Na$_{2}$HPO$_{4}$ (space group P2$_{1}$, #4) (uniaxial [010] strain of -1%) was studied in r²SCAN, where its calculated lowest direct band-gap energy E$_{dir}$ equals 5.812 eV.
Within PBEsol, Ni$_{2}$EuKAs$_{2}$ (space group P$\bar{3}$m1, #164) is found to have a mean atomic volume of 21.2 Å³ per atom.
Within PBEsol, AlBaPO$_{3}$F$_{2}$ (space group P$\bar{6}$2c, #190) is found to have a mean atomic volume of 14.2 Å³ per atom.
ordered VSn$_{0.5}$Si$_{0.5}$H (space group Pmm2, #25) (at the lattice parameters of V$_{2}$SnGeH$_{2}$) was studied in LDA, where its mean density of states in a window of roughly ±0.2 eV centred on E$_{F}$ equals 0.509 states/eV per atom.
TaYO$_{4}$ (space group Pbcn, #60) was studied in MACE-MPA-0 (machine-learned potential), where its Voigt–Reuss–Hill shear modulus equals 78.70 GPa, its Hill-averaged Young's modulus equals 204.4 GPa, its Poisson's ratio (Hill) equals 0.298, its longitudinal sound speed in the polycrystalline material equals 6.229 km s⁻¹, its v$_{t}$ (polycrystal) equals 3.339 km s⁻¹ and its Debye characteristic temperature from elastic data equals 471.1 K. Experiment gives TaYO4 (P2/c) a Young's modulus of 182 GPa (film, nanoindentation).
ordered In$_{0.8}$Ga$_{0.2}$As (space group I$\bar{4}$m2, #119) was studied in PBE, where its wavenumber of the lowest-lying optical phonon at the Brillouin zone centre (negative if imaginary) equals 42.29 cm⁻¹.
ordered Mg$_{0.5}$Zn$_{0.5}$SiN$_{2}$ (space group Pc, #7) (+2% equibiaxial strain in (001), other strain components zero) was studied in PBE, where its mean nearest-neighbour distance equals 1.850 Å, its smallest first-neighbour distance of zinc equals 2.090 Å and its longest Zn–neighbour distance in the first coordination sphere equals 2.135 Å.
Within SevenNet-l3i5 (machine-learned potential), PdCs$_{2}$Br$_{3}$Cl (space group Amm2, #38) is found to have a Voigt–Reuss–Hill shear modulus of 4.61 GPa, a Hill-averaged Young's modulus of 11.86 GPa, a Poisson's ratio (Hill) of 0.288, a longitudinal sound speed in the polycrystalline material of 2.089 km s⁻¹, a v$_{t}$ (polycrystal) of 1.139 km s⁻¹ and a Debye characteristic temperature from elastic data of 107.8 K.
Within AM05, NbScO$_{4}$ (space group Cmmm, #65) (sheared by +1.2% between the [100] and [001] axes) is found to have an effective mass of electrons of 0.82 m₀.
Within PET-OMAD-S (machine-learned potential), Ti$_{2}$NbSi$_{6}$ (space group C222, #21) (uniaxial [010] strain of -1.5%) is found to have a mean atomic volume of 13.9 Å³ per atom.
Within PW91, ordered Cd$_{0.5}$Mg$_{0.5}$ (space group P$\bar{6}$m2, #187) is found to have a mean atomic volume of 22.0 Å³ per atom. Experimentally, Cd0.5Mg0.5 (Pmma) has a volume of 21.31 Å³/atom (diffraction).
Within PBE, Hf$_{2}$PbSrO$_{6}$ (space group Pmm2, #25) (+1.5% isotropic strain within the (001) plane) (remark: doubtful) is found to have an elastic strain energy of 5.549 meV atom⁻¹.